Simulation summary

ordered Si₀.₅Ge₀.₃Sn₀.₂ (space group R3m), at 2 GPa by rVV10 → volume 24.1 Å³/atom
Sb₂Se₂Te (space group R-3m) by r2SCAN+D3(BJ) → volume 28.7 Å³/atom [observed: Sb2Se2Te (R3m): volume 28.79 Å³/atom (diffraction)]
Ti-Ga compound Ti₃Ga (space group Pm-3n) by DFT (LDA) → volume 15.1 Å³/atom [observed: Ti3Ga (P63/mmc): volume 16.54 Å³/atom (diffraction)]
HfS₃ (hafnium trisulphide) (space group P2₁/m), +3% uniaxial strain along [010] by r2SCAN+D3(BJ) → volume 20.7 Å³/atom
wurtzite beryllium monoxide, at 4 GPa by Tersoff (force field) → volume 7.3 Å³/atom [observed: BeO (P63mc) at ambient pressure: volume 6.90 Å³/atom (diffraction)]
ordered ZnSe₀.₈Te₀.₂ (space group I-4m2), -1% biaxial strain in the (100) plane by r2SCAN+D4 → volume 23.3 Å³/atom
Cs₂Pd₂PtSe₄ (cesium palladium platinum selenide) (space group Fmmm), -1.5% biaxial strain in the (010) plane by DFT-PBEsol → volume 27.9 Å³/atom
YGa₂AlAs₄ (yttrium gallium aluminum arsenide) (space group I-42m) by PET-OMAD-S (machine-learned potential) → volume 25.3 Å³/atom
TaVCr4Ga2 (space group I4/mmm) by DFT-PBEsol (remark: doubtful) → volume 13.0 Å³/atom
Cd₇S₄Se₃ (space group Imm2) by Stillinger-Weber (force field) → volume 26.0 Å³/atom
SiO₂ (silicon(IV) oxide) (space group P2₁/c) by DFT-PBEsol → volume 14.8 Å³/atom [observed: SiO2 (P3121): volume 12.62 Å³/atom (diffraction)]
L12 FeCu3 (space group Pm-3m) by DFT-PBEsol (remark: not the ground state) → volume 11.5 Å³/atom
ordered CdS₀.₄Se₀.₆ (space group R3m), -0.5% biaxial strain in the (0001) plane by Stillinger-Weber (force field) → volume 26.3 Å³/atom
Ca-Zn-Sn compound CaZnSn (space group P6₃mc), at 0.5 GPa by DFT-HSE06 → volume 23.7 Å³/atom [observed: CaZnSn (P63mc) at ambient pressure: volume 23.86 Å³/atom (diffraction)]
La-Zn compound La₃Zn₂ (space group I4/mmm) by r2SCAN+SOC → volume 28.7 Å³/atom
ZnPb4Se2Te3 (space group I-4m2) by MACE-MPA-0 (machine-learned potential) → volume 41.2 Å³/atom
ordered CdS₀.₅Se₀.₅ (space group I-42d) by DFT-PBEsol → volume 26.5 Å³/atom
Mo-Sn compound Mo₅Sn (space group Cmmm) by MACE-MPA-0 (machine-learned potential) → volume 16.5 Å³/atom
ordered GeAl₀.₅Ga₁.₅O₄ (space group P1) by DFT-PBEsol → volume 14.4 Å³/atom
BaCu₂Sb₂ (barium copper antimonide) (space group P4/nmm) by OFR2 → volume 22.9 Å³/atom
Cu₂HgGeTeSSe₂ (space group P1) by DFT-PBEsol → volume 23.1 Å³/atom
Sr-Zr-Co compound SrZrCo₂ (space group P4/mmm) by HSE12s (remark: doubtful) → volume 21.9 Å³/atom
CaPbO₂S (space group P4mm) by LAK → volume 19.3 Å³/atom
ordered In₀.₇₅Ga₀.₂₅ (space group Pm-3m) by DFT-r2SCAN → volume 24.1 Å³/atom
ordered BaZn₀.₂₅Cd₀.₇₅Sn (space group Imm2) by DFT-PBEsol → volume 32.2 Å³/atom
LiCa₂AlO₄ (lithium calcium aluminum oxide) (space group I-42m) by DFT-r2SCAN → volume 14.0 Å³/atom
Zr₂InN (zirconium indium nitride) (space group P6₃/mmc), +0.75% uniaxial strain along [0001] by r2SCAN+SOC → volume 17.5 Å³/atom
BaZrS₃ (barium zirconium trisulfide) (space group C2/m) by rev-vdW-DF2 → volume 25.7 Å³/atom
SiTeS₄ (space group P2/m) by HSE06+D3(BJ) → volume 20.2 Å³/atom
Al4AsSb3 (space group P-4m2), -1% uniaxial strain along [100] by DFT-r2SCAN → volume 27.6 Å³/atom
Ti2AgIn (space group P4/mmm) by SevenNet-l3i5 (machine-learned potential) → volume 18.3 Å³/atom
NiSi2 (space group Fm-3m) by DFT (LDA) → volume 12.8 Å³/atom [observed: volume 13.17 Å³/atom (diffraction)]